First-principles data

| Formula | Space group | Case | Method | Remark | Result | expt. |
|---|---|---|---|---|---|---|
| beryllium oxide (BeO) | Fm-3m | - | PBE0 | - | calculated band gap 11.10 eV | BeO (P63mc): band gap = 10.6 eV |
| BaSbH | P1 | - | PBEsol | - | formation enthalpy -0.66 eV atom⁻¹ | - |
| Nb3Ni2 | P63/mmc | on the lattice of Nb3Pt2 | MS0 | - | calculated band gap 0.00 eV | - |
| Na2AgPd3Al4 | P-4m2 | - | r2SCAN | - | volume per atom 18.8 A^3/atom | - |
| CoGaAl2 | Cmcm | -1% equibiaxial strain in (010) | HSE06 | - | density of states within about 0.2 eV of the Fermi energy 0.218 states/eV per atom; E(ε) − E(0) 1.537 meV/atom; mean in-plane stress (negative in compression) -1.896 GPa | - |
| CaTiCl6 | R-3m | - | PBEsol | - | volume per atom 36.1 A^3/atom | - |
| C18H4I4N4S4 | P-1 | - | r2SCAN+rVV10 | doubtful | effective mass of electrons 1.68 m0 | - |
| Hf2FeCu | P4/mmm | - | HISS | without LO-TO splitting | highest-frequency Γ mode without LO–TO splitting 233 cm^-1 | - |
| TiTa2Ge6 | C222 | - | PET-OMat-S (machine-learned potential) | - | lowest zone-centre optic mode frequency (negative when imaginary) 85.99 cm^-1 | - |
| AgPbSeF | P4/nmm | - | r2SCAN | - | effective mass of electrons 0.71 m0 | - |
| Hg5CrNi2O8 | P4/mmm | - | MS-B86bl | - | total magnetic moment per atom 0.40 μB per atom | - |
| Hf2TiMo9 | Immm | - | r2SCAN | - | volume per atom 16.4 A^3/atom | - |
| Si7Ge2Sn5 | R3m | at 3 GPa | SOGGA11 | - | volume per atom 24.3 A^3/atom | - |
| UCu2As2 | P-3m1 | - | HSEsol | - | calculated band gap 0.00 eV | - |
| Y2AuIr | Fm-3m | - | r2SCAN | - | elastic stiffness coefficient c44 38.47 GPa; Voigt-Reuss-Hill Poisson ratio ν_VRH 0.351; polycrystalline longitudinal sound velocity 3.903 km/s; transverse wave speed cT in a polycrystalline solid 1.871 km/s; θD from elastic constants 225.6 K | - |
| NaBe4P3 | R-3m | - | SevenNet-l3i5 (machine-learned potential) | - | formation enthalpy -0.37 eV atom⁻¹ | - |
| Cu9In2Ge | I4/mmm | I4/mmm order with 67% unlike pairs | PET-OMat-S (machine-learned potential) | - | transverse wave speed cT in a polycrystalline solid 1.873 km/s; θD from elastic constants 262.2 K | - |
| Ti4MoSi3 | Cmmm | under 6 GPa pressure | r2SCAN | - | unit-cell parameter a 5.579 Å; b-axis length 11.50 Å; unit-cell edge length c 3.557 Å; calculated density 5.410 g/cc; avg. NN distance rNN 2.640 Å; shortest Si–X distance (X in the first shell) 2.621 Å | - |
| CsRbBrI | P4/mmm | [100] axis strained uniaxially by -3% | PET-OMAD-S (machine-learned potential) | - | lowest zone-centre optic mode frequency (negative when imaginary) 22.68 cm^-1 | - |
| Hg5SSeTe3 | R3m | -0.8% equibiaxial strain in (0001) | r2SCAN | - | unit-cell parameter a 4.476 Å; unit-cell edge length c 55.59 Å; calculated density 7.730 g/cc; avg. NN distance rNN 2.706 Å; shortest Te–X distance (X in the first shell) 2.800 Å; d_max from Te to its first coordination shell 2.839 Å | - |
| Ni7Si | P-6m2 | - | HISS | doubtful: the cell isn't fully relaxed | total magnetic moment per atom 0.74 μB per atom | - |
| BaBiSe2F | P4/nmm | [110] axis strained uniaxially by +1.5% | PBEsol | - | effective mass of electrons 0.14 m0 | - |
| Cs2HfBr5I | I4mm | -2% equibiaxial strain in (110) | LAK | - | directional harmonic mean hole mass ⟨1/mh*⟩⁻¹ 0.980 m0 | - |
| RuPt4NiSi4 | Amm2 | - | HSE06 | - | density of states within about 0.2 eV of the Fermi energy 0.337 states/eV per atom | - |
| Ga2Te2ClBr | Cm | - | r2SCAN+rVV10+SOC | - | calculated minimum direct energy gap 1.467 eV | - |
| La5Ga3 | P63/mcm | - | PBEsol | doubtful: it relaxed to a cell whose proportions differ from the given one's by over 8% | volume per atom 29.0 A^3/atom | La5Ga3 (P4/ncc): volume = 30.02 Å³/atom (diffraction) |
| Zn2SnAs3 | Cm | ordered, space group Imm2 | MACE-MPA-0 (machine-learned potential) | - | energy difference ΔE with respect to the Cc ordered configuration -0.454 meV/atom | - |
| Pt2AgS4 | P2/m | - | r2SCAN | - | directional harmonic mean hole mass ⟨1/mh*⟩⁻¹ 0.775 m0 | - |
| Zn2Bi2O7 | C2/m | - | PBEsol | - | formation enthalpy -0.91 eV atom⁻¹ | - |
| MgPb3Hg2Te6 | C2 | - | HSE06 | - | average Pb-site bond length (4 nearest neighbors) 3.138 Å | - |
| Mg5Zr3 | I4/mmm | -1.5% equibiaxial strain in (001) | r2SCAN | - | volume per atom 21.9 A^3/atom | - |
| La2Y4Li5Cu | I4/mmm | - | r2SCAN | - | density of states within about 0.4 eV of the Fermi energy 1.046 states/eV per atom | - |